Q: What does r2SCAN+rVV10 give for tetragonal Ba2 Ca1 Te2 (P4/mbm, #127)?
A: The calculated band gap E$_{g}$ is 0.0 eV.

Q: What does r2SCAN give for trigonal Ba1 O6 Pt1 Rh1 (P312, #149)?
A: The calculated band gap E$_{g}$ is 0.1 eV.

Task: estimate the HSE06 result for K3Hg2PtO6 (C2/m).
Answer: calculated band gap E$_{g}$ 0.0 eV

Q: What does HSE06 give for monoclinic C$_{14}$H$_{19}$NO$_{4}$S (P2$_{1}$, #4)?
A: The calculated band gap E$_{g}$ is 4.9 eV.

Q: What does HSE06 give for tetragonal B2 Fe5 Ge1 (I4/mcm, #140)?
A: The calculated band gap E$_{g}$ is 0.0 eV.

Task: estimate the HSE06 result for monoclinic Cr1 Mo1 O6 Sr2 (C2/m, #12).
Answer: calculated band gap E$_{g}$ 1.2 eV

Q: What does HSE06 give for tetragonal O4 W1 Zr1 (I4$_{1}$/amd, #141)?
A: The calculated band gap E$_{g}$ is 2.5 eV.

Q: What does HSE06 give for Td-TaIrTe$_{4}$?
A: The calculated band gap E$_{g}$ is 0.0 eV.

Q: What does GW (G0W0@r2SCAN) give for tetragonal Cd2 Mg1 Se4 Zn1 (I-4, #82)?
A: The calculated band gap E$_{g}$ is 2.6 eV.

Task: estimate the HSE06 result for rhombohedral Au1 Br2 Li1 (R-3m, #166).
Answer: calculated band gap E$_{g}$ 3.6 eV

Task: estimate the r2SCAN+rVV10 result for monoclinic Bi1 Br6 Tb1 (C2, #5) (remark: 4f levels left out).
Answer: calculated band gap E$_{g}$ 3.9 eV

Task: estimate the HSE06 result for tetragonal As2 Ba1 Si1 (I-42d, #122).
Answer: calculated band gap E$_{g}$ 1.1 eV

Q: What does r2SCAN+U give for cubic Cr3 O12 Sr1 Ti4 (Im-3, #204)?
A: The calculated band gap E$_{g}$ is 0.7 eV.

Task: estimate the r2SCAN result for tetragonal Cs2 F3 Rb1 (I4/mmm, #139).
Answer: calculated band gap E$_{g}$ 6.1 eV

Q: What does HSE06 give for monoclinic Cu1 Nb1 O3 (C2/m, #12)?
A: The calculated band gap E$_{g}$ is 2.2 eV.
In experiments on it, the band gap is 2.0 eV.

Q: What does HSE06 give for RbNaMgP2O7 (Pna21)?
A: The calculated band gap E$_{g}$ is 6.2 eV.